Calculated properties

Compound, Symmetry, Case, Method, Remark, Result, expt.
C5H5NO, P41212, at 2 GPa, r²SCAN+D3(BJ), -, volume per atom 8.1 Å3/atom, "C5H5NO (P41212) at ambient pressure: volume 8.40 Å³/atom (295 K, diffraction)"
cubic double perovskite TaBiBa₂O₆, -, under an applied pressure of 5 GPa, HSE, -, theoretical electronic band gap 3.59 eV, "TaBiBa2O6 (R-3): band gap 3.2 eV (film, 40 nm, optical absorption)"
CaSbAsO₆, "P3̄1m, no. 162", -, LDA, doubtful, hole conductivity effective mass (directional harmonic mean) 4.015 mₑ, -
SnSi7C2, Imm2, -, PET-OMat-S (machine-learned potential), -, min. optical phonon freq. at Γ (imag. as negative) 50.60 cm^-1, -
Hf₂SnBaO₆, "Fm3̄m, no. 225", -, MS1, -, volume per atom 14.2 Å3/atom, -
HgCdTl₄Te₄, "P2/m, no. 10", -, r²SCAN, doubtful: it relaxed to a cell whose proportions differ from the given one's by over 8%, effective mass of electrons 0.34 mₑ, -
CH₃Cl, "Cmc2₁, no. 36", under an applied pressure of 6 GPa, r²SCAN0, -, theoretical smallest valence-to-conduction band gap at the same k-point 8.624 eV, -
KBe4As2P, C2/m, -, HSE, doubtful: the cell may not be fully relaxed, theoretical electronic band gap 0.65 eV, -
CrTiHf₂N₄, "Imma, no. 74", "Imma-type order, 62% pairs of dissimilar atoms", MACE-MPA-0 (machine-learned potential), -, bulk modulus K 219 GPa, -
CdLi₂SiSe₃Te, "Cm, no. 8", -, HSE, -, average distance from the Li site to its 4 nearest neighbors 2.581 Å, -
MnIn₃Mg₂S₈, "R3̄m, no. 166", -, HSE, -, theoretical electronic band gap 0.00 eV, -
Cu₄Ni₅Ru, "P4/mmm, no. 123", -, PBEsol+DMFT, -, theoretical electronic band gap 0.00 eV, -